Simulation summary

1. BaSi<sub>2</sub> in P6/mmm: HSE06 hybrid DFT calculated bandgap energy 0.00 eV [expt.: BaSi2 (Pnma): band gap = 1.24 eV (diffuse reflectance)]
2. SnCdCa<sub>2</sub> in Fm-3m: MGGAC reflectivity at 589 nm 50.60 %, index of refraction at 589 nm 2.325, 589 nm extinction coefficient 2.788, index of refraction at 193 nm 0.754, 193 nm extinction coefficient 1.530
3. ZnCdSe<sub>2</sub> in P4/mmm: N12 B<sub>0</sub> 67 GPa
4. Ge<sub>6</sub>SnTe<sub>8</sub> in R-3, +0.75% shear strain between [11-20] and [0001]: HSE06 hybrid DFT calculated smallest direct gap 0.500 eV